{"formula": "Fe-Ni compound Fe4Ni", "sg": "I4/m", "case": "(1 1 0) slab, 4.4 Å slab", "xc": "r²SCAN", "D(E) averaged from about 0.2 eV below to about 0.2 eV above EF [states/eV per atom]": 1.027, "spin polarization ratio near the Fermi energy [%]": -64.04, "largest local spin magnetic moment μ_spin [Bohr magnetons]": 3.109}
{"formula": "AuBi2", "case": "(111) film, about 8 Å thick", "xc": "GGA-PBEsol", "D(E) averaged from about 0.2 eV below to about 0.2 eV above EF [states/eV per atom]": 0.477}
{"formula": "iron cobalt boride (FeCoB2)", "sg": "Pmn2_1", "xc": "r²SCAN", "D(E) averaged from about 0.2 eV below to about 0.2 eV above EF [states/eV per atom]": 0.428, "spin polarization ratio near the Fermi energy [%]": -57.64, "largest local spin magnetic moment μ_spin [Bohr magnetons]": 1.665}
{"formula": "L10 PdNi(1 1 0)", "case": "3.8 Å slab", "xc": "GGA-PBEsol", "D(E) averaged from about 0.2 eV below to about 0.2 eV above EF [states/eV per atom]": 1.655, "spin polarization ratio near the Fermi energy [%]": -72.34, "largest local spin magnetic moment μ_spin [Bohr magnetons]": 0.922}
{"formula": "ordered TiGe0.5Si1.5(1 1 0)", "sg": "C222_1", "case": "6.0 Å slab", "xc": "GGA-PBE", "D(E) averaged from about 0.2 eV below to about 0.2 eV above EF [states/eV per atom]": 0.778}
{"formula": "niobium molybdenum sulfide (Nb3MoS8)", "sg": "R3m", "case": "ultrathin sheet, 1 monolayer", "xc": "PBE+D3(BJ)", "D(E) averaged from about 0.2 eV below to about 0.2 eV above EF [states/eV per atom]": 0.661}
{"formula": "ZrHf4C2N3(0 1 0)", "sg": "Imm2", "case": "4.6 Å slab", "xc": "GGA-PBE", "remark": "doubtful", "D(E) averaged from about 0.2 eV below to about 0.2 eV above EF [states/eV per atom]": 0.393}
{"formula": "LaSbTe(1 0 0)", "sg": "P4/nmm", "case": "11.1 Å slab", "xc": "GGA-PBE", "remark": "doubtful", "D(E) averaged from about 0.2 eV below to about 0.2 eV above EF [states/eV per atom]": 0.510}
{"formula": "Ag-Cu compound AgCu", "sg": "C2/m", "case": "(0 0 1) slab, 12.9 Å slab", "xc": "GGA-PBEsol", "D(E) averaged from about 0.2 eV below to about 0.2 eV above EF [states/eV per atom]": 0.324}
{"formula": "Mn-Zn compound MnZn", "sg": "Pm-3m", "case": "(1 1 0) slab, 12.7 Å slab", "xc": "LDA", "remark": "not the ground state", "D(E) averaged from about 0.2 eV below to about 0.2 eV above EF [states/eV per atom]": 0.853, "spin polarization ratio near the Fermi energy [%]": -60.37, "largest local spin magnetic moment μ_spin [Bohr magnetons]": 3.110}
{"formula": "gadolinium ruthenium palladium silicide (GdRuPdSi2)", "sg": "I-4m2", "xc": "r²SCAN", "D(E) averaged from about 0.2 eV below to about 0.2 eV above EF [states/eV per atom]": 0.410, "spin polarization ratio near the Fermi energy [%]": -0.16, "largest local spin magnetic moment μ_spin [Bohr magnetons]": 7.095}
{"formula": "ordered Nb0.5Ta0.5C", "sg": "P4/mmm", "xc": "GGA-PBE", "D(E) averaged from about 0.2 eV below to about 0.2 eV above EF [states/eV per atom]": 0.345, "Fermi-surface average of vF [10⁵ m/s]": 8.487}
{"formula": "Ga3PBi2", "sg": "Imm2", "xc": "r2SCAN+SOC", "D(E) averaged from about 0.2 eV below to about 0.2 eV above EF [states/eV per atom]": 0.044}
{"formula": "vanadium niobium sulfide (VNbS4)", "sg": "Cmmm", "case": "(0 1 0) slab, 12.4 Å slab", "xc": "vdW-DF-cx", "D(E) averaged from about 0.2 eV below to about 0.2 eV above EF [states/eV per atom]": 0.671}
{"formula": "TaNbN2", "sg": "P-6m2", "case": "(11-20) surface, 5.9 Å film", "xc": "GGA-PBE", "D(E) averaged from about 0.2 eV below to about 0.2 eV above EF [states/eV per atom]": 0.540}
{"formula": "Pd-Au compound PdAu", "case": "(11-20)-cut slab, ~8 Å thick, outermost Au replaced by Zn", "xc": "GGA-PBEsol", "D(E) averaged from about 0.2 eV below to about 0.2 eV above EF [states/eV per atom]": 0.561}
{"formula": "Ni3S2", "sg": "R32", "case": "(0001) surface, 14.0 Å film", "xc": "r2SCAN+rVV10", "D(E) averaged from about 0.2 eV below to about 0.2 eV above EF [states/eV per atom]": 0.664}
{"formula": "IrCoSi4", "sg": "P4/mmm", "xc": "GGA-PBEsol", "D(E) averaged from about 0.2 eV below to about 0.2 eV above EF [states/eV per atom]": 0.352}
{"formula": "W", "sg": "Im-3m", "xc": "GGA-PBE", "D(E) averaged from about 0.2 eV below to about 0.2 eV above EF [states/eV per atom]": 0.449, "Fermi-surface average of vF [10⁵ m/s]": 7.851}
{"formula": "Cr", "sg": "Im-3m", "case": "(001) surface, 5.6 Å film", "xc": "r²SCAN", "remark": "doubtful", "D(E) averaged from about 0.2 eV below to about 0.2 eV above EF [states/eV per atom]": 1.270}
{"formula": "ordered Hf0.5ZrTi0.5N(0 1 0)", "sg": "Amm2", "case": "7.7 Å slab", "xc": "vdW-DF-C09", "D(E) averaged from about 0.2 eV below to about 0.2 eV above EF [states/eV per atom]": 0.880}
{"formula": "FePd", "sg": "P63/mmc", "experiment": "FePd (P4/mmm): ordered moment = 3.01 μB (powder, for Fe, neutron diffraction at room temperature)", "xc": "GGA-PBE", "D(E) averaged from about 0.2 eV below to about 0.2 eV above EF [states/eV per atom]": 0.773, "Fermi-surface average of vF [10⁵ m/s]": 3.761, "spin polarization ratio near the Fermi energy [%]": -64.09, "largest local spin magnetic moment μ_spin [Bohr magnetons]": 2.976}
{"formula": "zirconium silicide (Zr3Si2)", "sg": "P4/mbm", "case": "(1 0 0) slab, 3.6 Å slab", "xc": "LDA", "D(E) averaged from about 0.2 eV below to about 0.2 eV above EF [states/eV per atom]": 1.242}
{"formula": "Ti-Co-Mn compound TiCo2Mn", "sg": "Fm-3m", "case": "(1 1 0) slab, 8.0 Å slab", "xc": "RPBE", "remark": "doubtful", "D(E) averaged from about 0.2 eV below to about 0.2 eV above EF [states/eV per atom]": 0.671, "spin polarization ratio near the Fermi energy [%]": 0.23, "largest local spin magnetic moment μ_spin [Bohr magnetons]": 3.273}